First-principles data

antiperovskite Ca3SnO (Pm-3m), -3% uniaxial strain along [111] by CHGNet 0.3.0 (machine-learned potential) => atomic volume 22.8 Å³ per atom; vs lab value: unstrained Ca3SnO (Pm-3m): volume = 22.59 Å³/atom (diffraction)
La4CuIn3 (Pmm2) by vdW-DF2 => atomic volume 33.6 Å³ per atom
WAu5 (Cmmm) by r2SCAN => atomic volume 17.2 Å³ per atom
CaIr₂SiGe (I4mm, No. 107) by HISS => atomic volume 17.0 Å³ per atom
AgAlS2 (R-3m) by PET-OMat-S (machine-learned potential) => atomic volume 20.1 Å³ per atom; vs lab value: AgAlS2 (P3m1): volume = 18.14 Å³/atom (diffraction)
AlSeCl₇ (P1, No. 1), at 4 GPa by r2SCAN+D3(BJ) => atomic volume 22.5 Å³ per atom; vs lab value: AlSeCl7 (P1) at ambient pressure: volume = 28.02 Å³/atom (diffraction)
Al₄GaPAs₄ (R3m, No. 160) by BEEF-vdW => atomic volume 23.2 Å³ per atom
ZrAuIn₂ (P4/mmm, No. 123) by HSE06 => atomic volume 20.6 Å³ per atom
Ge₆SiC (P3m1, No. 156) by r2SCAN => atomic volume 19.7 Å³ per atom
KZrF5 (Immm) by r2SCAN+D3(BJ)-ATM => atomic volume 20.0 Å³ per atom; vs lab value: KZrF5 (P-1): volume = 13.64 Å³/atom (293 K, diffraction)
InGa₄N₅ (I-4m2, No. 119) by GFN1-xTB (tight binding) => atomic volume 13.7 Å³ per atom
ThSi2-type yttrium disilicide, uniaxial strain ε = -3% along [100] by HISS => atomic volume 18.7 Å³ per atom; vs lab value: unstrained YSi2 (P6/mmm): volume = 17.71 Å³/atom (diffraction)
CdHg₂Zn₂Se₅ (I-4m2, No. 119) by vdW-DF-cx => atomic volume 26.2 Å³ per atom
Mg₂PbZnSe₄ (I-42m, No. 121) by PBEsol => atomic volume 27.7 Å³ per atom
Mg₂NiCu (Fm-3m, No. 225) by LDA => atomic volume 13.8 Å³ per atom
In₄GaP₅ (R3m, No. 160) by GFN1-xTB (tight binding) => atomic volume 25.6 Å³ per atom
Ti2ZrAl6 (P6/mmm) by PBEsol => atomic volume 16.5 Å³ per atom
SrLaAu₂P₂ (P-3m1, No. 164) by SOGGA => atomic volume 21.8 Å³ per atom
CdPbSe₂ (P4/mmm, No. 123) by rVV10 => atomic volume 27.5 Å³ per atom
Ni₂Al (Fd-3m, No. 227) by r2SCAN => atomic volume 11.8 Å³ per atom
stannite Cu2HgGeTe4 (I-42m) by PBE0 => atomic volume 28.7 Å³ per atom
Ca₃MgCu₂ (P4/mmm, No. 123), (100) in-plane biaxial strain of +1% by BEEF-vdW => atomic volume 26.5 Å³ per atom
MgAg₂Zn₃ (P6/mmm, No. 191) by PBEsol => atomic volume 16.8 Å³ per atom
LaBiAl₂O₆ (R3, No. 146) by r2SCAN => atomic volume 11.0 Å³ per atom
Li₄SrAs₂ (R-3m, No. 166) by LDA => atomic volume 18.1 Å³ per atom
AuNCO (R-3, No. 148), at 4 GPa by r2SCAN+SOC => atomic volume 15.6 Å³ per atom
AlBN₂ (Cm, No. 8), at 4.5 GPa by LDA => atomic volume 8.6 Å³ per atom
cadmium carbodiimide (CdCN₂) (I-42d, No. 122) by r2SCAN => atomic volume 16.7 Å³ per atom; vs lab value: CdCN2 (R-3m): volume = 13.10 Å³/atom (diffraction)
In₃BN₂P₂ (P-4m2, No. 115) by PBEsol => atomic volume 16.6 Å³ per atom
SrCu₂O₃ (Pmmn, No. 59), uniaxial strain ε = -1.5% along [001] by r2SCAN => atomic volume 13.0 Å³ per atom
WMoRu5Cu (Amm2) by r2SCAN => atomic volume 13.8 Å³ per atom
Zr4CdGa (I422), +1% uniaxial strain along [110] by HSEsol+SOC => atomic volume 20.9 Å³ per atom